Simulation summary

The (100) facet of ordered SrSe<sub>0.8</sub>Te<sub>0.2</sub> (I4/m) (9.9 Å film) was studied in DFT-HSE06, where its average nearest-neighbor distance equals 3.033 Å, its film thickness measured between the outermost atomic centers equals 8.955 Å and its separation of the closest pair of atoms equals 2.955 Å.

Within DFT-r2SCAN, LaRh2P2 (I4/mmm) is found to have a density of electronic states g(E) within roughly 0.4 eV on either side of the Fermi level of 0.382 states/eV per atom.

Measurements on KCN (Pmmn) find a = 4.192 Å (5 K, neutron powder diffraction, on the paper's own axes). Within DFT-HSE06, orthorhombic KCN (Pmmn) is found to have a cell length a of 4.234 Å, a lattice parameter b of 6.177 Å and a c-axis lattice parameter of 5.308 Å.

Within rSCAN, the (010) facet of ordered GaP<sub>0.6</sub>As<sub>0.4</sub> (Imm2) (9.8 Å film) (remark: doubtful: it includes the strain energy of another functional's geometry) is found to have a γ<sub>surf</sub> of 0.73 J m-2.

Within DFT-PBEsol, the (110) facet of Pd<sub>4</sub>SiP (I4<sub>1</sub>/amd) (8.0 Å film) is found to have a γ<sub>surf</sub> of 1.18 J m-2.

Al<sub>2</sub>ScP<sub>3</sub> (P-6m2) was studied in DFT-r2SCAN, where its cell length a equals 3.612 Å and its c-axis lattice parameter equals 9.011 Å.

Measurements on InSe (R3m) find a = 4 Å (rhombohedral, X-ray diffraction). Within r²SCAN+rVV10, 3R-InSe is found to have a cell length a of 4.017 Å and a c-axis lattice parameter of 25.37 Å.

The (11-20) facet of Al<sub>3</sub>CuPt (P3m1) (8.4 Å film) was studied in DFT-r2SCAN, where its γ<sub>surf</sub> equals 1.34 J m-2.

The (110) facet of PdFr<sub>2</sub>H<sub>6</sub> (Fm-3m) (12.8 Å film) was studied in DFT-HSE06, where its IP equals 5.56 eV.

Within DFT-PBEsol, monoclinic Na2YScSe4 (P2/m) is found to have a calculated VBM–CBM gap of 1.37 eV.

A neutral Hf vacancy (8-fold site) in Hf5Si4 (P-31m) (54-atom cell, Si-rich) was studied in DFT-PBEsol, where its energy of formation equals 1.57 eV.

Within DFT-r2SCAN, the (10-10) facet of InAg<sub>2</sub>Ca (P6<sub>3</sub>/mmc) (8.2 Å film) is found to have a density of electronic states g(E) within roughly 0.2 eV on either side of the Fermi level of 0.570 states/eV per atom.

The (11-20) surface of MnPbTeO6 (P312) (10.2 Å film) was studied in PBEsol+DMFT (remark: not the ground state), where its maximum PM-phase persistent d-shell moment equals 2.951 μB and its maximum short-time (τ = 0) d-shell moment equals 3.143 μB.

Within r²SCAN+rVV10, palladium at the tantalum position (PdTa) (site 2 of 2) in TaSe<sub>3</sub> (P2<sub>1</sub>/m) (1 in 8) is found to have a substitutional energy of 3.35 eV.

Gallium at the indium position (GaIn) in InZr<sub>4</sub>N<sub>2</sub> (Cmcm) (1 in 4) was studied in r²SCAN+D3(BJ)-ATM, where its density of electronic states g(E) within roughly 0.4 eV on either side of the Fermi level equals 0.367 states/eV per atom.

Cobalt at the titanium position (CoTi) in cubic Al<sub>3</sub>Ti (1 in 8) was studied in DFT (LDA), where its density of electronic states g(E) within roughly 0.4 eV on either side of the Fermi level equals 0.506 states/eV per atom.

Within HSE12s, a neutral C vacancy in MgCo6GaC2 (Fm-3m) (40-atom cell) is found to have a density of electronic states g(E) within roughly 0.4 eV on either side of the Fermi level of 0.211 states/eV per atom, a spin polarisation in the vicinity of the Fermi level of -24.98 %, a net μ<sub>spin</sub> per cell of 43.25 μB and a maximum site-projected spin moment of 2.128 μB.

Within DD-PBE0, S substituting for O (site 4 of 4) in MgO8Cl2 (P21/c) (1 in 32) is found to have a calculated largest gap near E<sub>F</sub> of 7.741 eV and a calculated HOMO-LUMO gap of 7.741 eV.

Within DFT-r2SCAN, a neutral copper vacancy defect (VCu) in CuAu<sub>4</sub>Pd<sub>3</sub> (C2/m) (32-atom cell, from the pure elements) is found to have an energy of formation of 0.98 eV.

The (11-20) surface of Sr2NiCuP2 (P-6m2) (9.9 Å film) was studied in AM05, where its density of electronic states g(E) within roughly 0.2 eV on either side of the Fermi level equals 0.524 states/eV per atom.

Within HISS, silicon at the phosphorus position (SiP) in In<sub>4</sub>N<sub>2</sub>PAs (P3m1) (1 in 4) is found to have a density of electronic states g(E) within roughly 0.4 eV on either side of the Fermi level of 0.101 states/eV per atom.

InFe<sub>2</sub>Hf<sub>3</sub> (P4/mmm) was studied in DFT-HSE06, where its calculated VBM–CBM gap equals 0.00 eV.

Within DFT-r2SCAN, aluminum at the indium position (AlIn) in InNa<sub>5</sub>S<sub>4</sub> (P2<sub>1</sub>/m) (1 in 4) is found to have a cell length a of 6.752 Å, a lattice parameter b of 8.737 Å, a c-axis lattice parameter of 7.776 Å, an average bond length at the dopant site (4 nearest neighbors) of 2.289 Å and a relative change in mean atomic volume of -1.157 %.

Within DFT-r2SCAN, neutral antisite zinc on the bismuth sublattice (ZnBi) in BiZnTi<sub>6</sub> (Pm-3) (32-atom cell) is found to have an average outward movement of the atoms coordinating the defect site of -0.086 Å and a largest displacement of a host atom of 0.086 Å.